Calculated properties

As measured, GaP (F-43m) has a volume of 20.24 Å³/atom (diffraction). PBEsol predicts that GaP in C2/m has an atomic volume of 20 A^3/atom. r2SCAN+D3(BJ) gives a neutral vacant barium site in barium zirconium tin oxide (Ba₂ZrSnO₆) in P4/mmm (30-atom cell) (remark: doubtful) a M_tot per cell of 2 Bohr magnetons. optB86b-vdW gives the (010) surface of InGa3N4 in Cm (6.5 Å film) a CBM depth below vacuum of 4.6 eV. HSE06 predicts that nitrogen at the oxygen position (site 1 of 4) in hafnium titanium oxide (HfTi₃O₈) in P2/m (12.5% N) (remark: doubtful) has a calculated largest eigenvalue gap in the neighborhood of the Fermi level of 1.380 eV. PBE+D3(BJ) predicts that an isolated sheet of LiSbSe₂ in P4/nmm (2 layers) has an energy of cleavage of 0.6 J/m2. PBEsol gives SnPbGe2Se4 in P4/mmm a ΔE_f of -0.3 eV atom⁻¹. PBE+D3 gives the (110) face of NaS₂ (sodium tetrasulfide) in I-42d (6.9 Å film) (remark: doubtful: it includes the strain energy of another functional's geometry) a specific surface energy of 0.4 J/m2. PBE predicts that TaPtAl₂ intermetallic in I4/mmm has a calculated energy gap of 0.0 eV. LDA predicts that the (100) surface of LaCoSi in P4/nmm (4.0 Å film) has a CBM depth below vacuum of 3.2 eV. PBE+D3(BJ) predicts that TaSeS in R3m has an atomic volume of 20 A^3/atom. PET-MAD-S 1.6 (machine-learned potential) gives gallium aluminum oxide (GaAl₃O₆) in R-3 an atomic volume of 9 A^3/atom. PBEsol gives a neutral vacant germanium site (site 2 of 2) in GeSi₂N₄ in Pm (28-atom cell) a M_tot per cell of 4 Bohr magnetons. PBEsol gives a neutral vacant fluorine site in K₂TiF₆ (potassium hexafluorotitanate) in P-3m1 (27-atom cell) a M_tot per cell of 1 Bohr magnetons and a largest local magnetic moment (spin contribution) of 0.341 Bohr magnetons. PBEsol predicts that the (100) surface of TaWSi4 in C2/m (4.0 Å film) has a mean nearest-neighbour distance of 2.527 Å, a slab thickness between the outermost nuclei of 2.488 Å and a shortest interatomic distance of 2.488 Å. LDA predicts that Pt2SSe3 in P2/m has an electronic DOS in a window of about ±0.4 eV centered on the Fermi energy of 0.237 states/eV per atom. PBEsol gives WMo5 in P4/mmm an electronic DOS in a window of about ±0.4 eV centered on the Fermi energy of 0.603 states/eV per atom. PBEsol predicts that cobalt at the copper position in Cu₃Sn intermetallic in P6₃/mmc (5.56% Co) (remark: doubtful) has a M_tot per cell of 0.389 Bohr magnetons and a largest local magnetic moment (spin contribution) of 0.315 Bohr magnetons. BLYP predicts that tungsten molybdenum telluride (WMoTe₄) in Cm (remark: doubtful: it includes the strain energy of another functional's geometry) has a ΔE_f of 0.0 eV atom⁻¹. PBE+D3(BJ) gives a neutral vacant selenium site (site 3 of 4) in Pt₄SSe₄Te₃ in P3m1 (36-atom cell) an avg. 1NN radial relaxation around the defect (+ outward, − inward) of -0.012 Å and a max. displacement of host atoms of 0.146 Å. r2SCAN+D4 predicts that In2GaAlAs2P2 in Pmm2 has a compression modulus of 73 GPa. PET-MAD-S 1.6 (machine-learned potential) predicts that a neutral Zr vacancy in ZrNbF6 in Fm-3m (32-atom cell, from the pure elements) has a ΔE_f of 0.9 eV. Measurements on bulk PbSe (phase not stated) find a band gap of 0.27 eV (300 K, at L point). HSE06@PBE predicts that an isolated sheet of PbSe (lead selenide) in Cmcm (2 layers) has a calculated energy gap of 1.6 eV. PBEsol gives antimony at the silicon position (next to 1 C) in SnCSi₆ in P-42m (1 in 24) an electronic DOS in a window of about ±0.4 eV centered on the Fermi energy of 0.232 states/eV per atom. PET-MAD-S 1.6 (machine-learned potential) gives cadmium at the magnesium position (site 2 of 3) in magnesium zinc oxide (MgZnO₂) in Cm (1 in 6) a substitution energy E_sub of 3.6 eV.